Ba3In2O6 (I4/mmm): calculated and measured properties

Volume. Calculations give 17.85 Å³/atom with PBE, 18.12 Å³/atom with SevenNet-l3i5 (machine-learned potential), 17.26 Å³/atom with r²SCANh, 17.66 Å³/atom with CHGNet 0.3.0+D3(BJ) (machine-learned potential), 18.06 Å³/atom with PET-OMat-S (machine-learned potential), 17.4 Å³/atom with PET-MAD-S 1.6 (machine-learned potential), 17.71 Å³/atom with MACE-MPA-0+D3(BJ) (machine-learned potential), 18.85 Å³/atom with vdW-DF2, 17.96 Å³/atom with LAK, 18.09 Å³/atom with SevenNet-0 (machine-learned potential), 17.38 Å³/atom with r2SCAN, 17.08 Å³/atom with PBEsol, 17.29 Å³/atom with HSE06 and 17.17 Å³/atom with PET-OMAD-S (machine-learned potential). Measurements give 17.29 Å³/atom (diffraction) and 17.33 Å³/atom (diffraction).

Lattice constant a. Calculations give 4.203 Å with r2SCAN, 4.188 Å with PBEsol and 4.193 Å with HSE06. Measurements give 4.187 Å (diffraction).

Lattice constant c. Calculations give 21.63 Å with HSE06, 21.65 Å with r2SCAN and 21.49 Å with PBEsol. Experiment gives 21.704 Å (diffraction) and 21.689 Å (diffraction).

Band gap. Calculations give 2.55 eV with mBJ, 0.99 eV with PBE, 0.95 eV with optB86b-vdW, 1.33 eV with r²SCAN+rVV10, 2.90 eV with PBE0, 0.90 eV with LDA, 0.66 eV with vdW-DF2, 1.95 eV with AK13, 0.93 eV with BEEF-vdW, 3.51 eV with DSH, 3.06 eV with r²SCAN0, 1.36 eV with r2SCAN, 0.92 eV with WC and 2.51 eV with GW (G0W0 from r²SCAN). Measurements give 2.8 eV (tetragonal, powder).